PBE gives a (100)-oriented surface of NiCo2Si6 (space group I4/mmm) (7.5 Å film) a calculated band gap of 0.00 eV.
LDA predicts that a (11-20)-oriented surface of AlMg4Sb (space group R-3m) (4.7 Å film) has an electron affinity of 3.55 eV.
PBEsol predicts that TiAl3-type InPd3 (space group I4/mmm) has a lattice constant a of 4.085 Å, a lattice constant c of 7.495 Å, a density of 11.53 g/cm³, a mean distance to the nearest neighbour of 2.772 Å and a shortest distance between two atoms of 2.772 Å. Experiment gives it a = 4.1, c = 7.476 Å.
LDA gives a sheet of boron nitride (space group P-6m2) (2 layers) (remark: doubtful) an ionization potential of 6.16 eV.